triclinic Rb4Pb2Hf3O7 (P-1) by r2SCAN+rVV10 -> cell volume per atom 24.7 Å³ per atom
Ti6Ru9Sn4 (I-4) by DFT (r2SCAN) -> cell volume per atom 15.7 Å³ per atom
hexagonal YTiSeS (P63mc) by DFT-PBE -> cell volume per atom 19.4 Å³ per atom
rhombohedral Au5In (R32) by DFT (r2SCAN) -> cell volume per atom 18.1 Å³ per atom
monoclinic rhenium oxytrichloride (P21/c) by r2SCAN+rVV10 -> cell volume per atom 22.1 Å³ per atom
rhombohedral Cu5Rh3O8 (R-3m) by DFT (r2SCAN) -> cell volume per atom 11.5 Å³ per atom
orthorhombic PSI2Br (Pnma) by r2SCAN+D4 -> cell volume per atom 37.8 Å³ per atom
monoclinic Sr2ErRuO6 (P21/c) by DFT-PBE -> cell volume per atom 13.8 Å³ per atom; vs measured: volume = 13.54 Å³/atom (diffraction)